{"compound": "iron pyroborate (Fe2B2O5)", "space_group": "P-1", "system": "on the r2SCAN+U structure", "method": "G₀W₀@HSE06", "computed electronic band gap [eV]": 4.6, "experiment": "band gap 3.6 eV (absorption edge from diffuse reflectance)"}
{"compound": "wolframite-type magnesium molybdate", "space_group": "P2/c", "method": "r2SCANh", "computed electronic band gap [eV]": 3.8, "experiment": "MgMoO4 (C2/m): band gap 4.97 eV (single crystal, optical absorption edge)"}
{"compound": "RbCu2VS4", "space_group": "Ama2", "system": "on the r2SCAN structure", "method": "CAM-B3LYP", "computed electronic band gap [eV]": 5.0, "experiment": "band gap 1.45 eV (optical measurement)"}
{"compound": "BaLa2In2S7", "space_group": "Pbam", "method": "r2SCAN0", "computed electronic band gap [eV]": 3.2}
{"compound": "Pb5S2I6", "space_group": "C2/m", "system": "on the r2SCAN+rVV10 structure", "method": "G₀W₀@r2SCAN", "computed electronic band gap [eV]": 2.8, "experiment": "optical gap 2.0 eV (approximate value, reflection spectra)"}
{"compound": "CsYCdSe3", "space_group": "Cmcm", "method": "B3LYP", "computed electronic band gap [eV]": 3.3, "experiment": "optical gap 2.54 eV (for light along the 11.1 Å axis, at an unstated temperature, by optical absorption, on a single crystal)"}
{"compound": "K3CdB5O10", "space_group": "P21/c", "method": "AM05", "remark": "it relaxed far from the starting structure", "computed electronic band gap [eV]": 3.9}
{"compound": "GdN", "space_group": "Fm-3m", "system": "on the r2SCAN structure", "method": "PBEsol with Hubbard-I f levels", "computed electronic band gap [eV]": 0.0, "experiment": "GdN (Fm-3m): band gap 0.95 eV (film, 95 nm, optical absorption)"}
{"compound": "tetragonal CsPb2Br5", "system": "on the r2SCAN+rVV10 structure", "method": "QSGW with the vertex", "computed electronic band gap [eV]": 5.5, "experiment": "optical gap 3.4 eV (tetragonal layered, single crystal, UV-vis absorption)"}
{"compound": "wurtzite cadmium selenide", "method": "MS2", "computed electronic band gap [eV]": 1.0, "experiment": "band gap 1.75 eV (wurtzite, 298 K)"}
{"compound": "rock-salt RbF", "space_group": "Fm-3m", "system": "on the r2SCAN structure", "method": "CAM-B3LYP", "computed electronic band gap [eV]": 10.7, "experiment": "band gap 10.4 eV"}
{"compound": "β-gallium(II) sulfide", "system": "on the r2SCAN+rVV10 structure", "method": "QSGW", "computed electronic band gap [eV]": 3.3, "experiment": "band gap 2.5 eV"}
{"compound": "monoclinic tungsten dioxide", "space_group": "P21/c", "method": "r2SCAN+D4", "computed electronic band gap [eV]": 0.0}
{"compound": "bismuthinite (bismuth sulfide)", "system": "on the r2SCAN+rVV10 structure", "method": "CAM-B3LYP", "computed electronic band gap [eV]": 4.3, "experiment": "band gap 1.25 eV (orthorhombic)"}
{"compound": "SrBi2O6", "space_group": "P-31m", "method": "HSEsol", "computed electronic band gap [eV]": 3.0, "experiment": "optical gap 2.0 eV (diffuse reflectance)"}
{"compound": "bismuth tellurochloride (BiTeCl)", "space_group": "P63mc", "system": "on the r2SCAN+rVV10 structure", "method": "DD-r2SCANH with spin-orbit coupling", "computed electronic band gap [eV]": 1.0, "experiment": "band gap 0.77 eV (an absorption edge that doping may raise slightly, at 5 K, by infrared transmission, on thin flakes)"}